Simulation summary

With rVV10, we obtain for Se substituting for S in ZnPS3 in R-3 (1 in 24) a calculated widest gap near the Fermi level of 1.681 eV and a calculated gap between filled and empty levels of 1.681 eV. Experimentally, undoped ZnPS3 (C2/m) has an optical gap of 3.4 eV.

Calculations on substitutional iron on the indium site (FeIn) (next to 2 N and 2 P) in In3NP2 in #119 (1 in 15) with HISS yield a calculated widest gap near the Fermi level of 0.812 eV, a calculated gap between filled and empty levels of 0.812 eV, a net spin moment of the cell of 5 μB and a largest spin moment on one atom of 3.839 μB.

With PBEsol+D3(BJ), we obtain for substitutional arsenic on the selenium site (AsSe) in Sb6S2Se2Te5 in #12 (16.7% As) a calculated widest gap near the Fermi level of 0.251 eV and a calculated gap between filled and empty levels of 0.000 eV.

With HSE06, we obtain for substitutional sodium on the tin site (NaSn) in chalcopyrite ZnSnP2 in #122 (1 in 8) a calculated widest gap near the Fermi level of 1.342 eV and a calculated gap between filled and empty levels of 0.000 eV. When undoped ZnSnP2 (chalcopyrite, I-42d) is measured, the band gap is 1.6 eV.